When monoclinic CoMn₇O₁₂ (C2/c) is calculated with r²SCAN+U, the volume is 10.5 Å³/atom.

We ran PBE on monoclinic TlFeF₄ (P2₁/c) and found that its volume is 16.4 Å³/atom.

When monoclinic FeV₂Se₄ (C2/m) is calculated with r2SCAN, the volume is 19.3 Å³/atom.

When tetragonal La₃Nb₂N₆ (I4/mmm) is calculated with r2SCAN, the volume is 15.2 Å³/atom. Experiment gives it a volume of 15.17 Å³/atom (155 K, diffraction).

We ran r²SCAN+U on hexagonal Zn₂Fe₂O₅ (P6₃/mmc) and found that its volume is 11.5 Å³/atom.

We ran r²SCAN+rVV10 on K2LiCrI6 (C2/m) and found that its volume is 34.4 Å³/atom.

We ran r²SCAN+rVV10 on CsHg(PO4)Xe (C2) and found that its volume is 23.3 Å³/atom.

When SmAcAl (Pnma) is calculated with r2SCAN, the volume is 32.0 Å³/atom.